## GeBi2Se2Te2 (I-4m2)
PET-MAD-S 1.6 (machine-learned potential) results
atomic volume: 31.3 Å3/atom

## chalcopyrite copper aluminum ditelluride
GGA-PBEsol results
atomic volume: 27.1 Å3/atom

## RhCo (R-3m), -1% uniaxial strain along [1-100]
GGA-PBEsol results
atomic volume: 12.2 Å3/atom

## rock-salt silver chloride
GGA-PBEsol results
atomic volume: 20.2 Å3/atom
measured: volume = 21.33 Å³/atom (diffraction)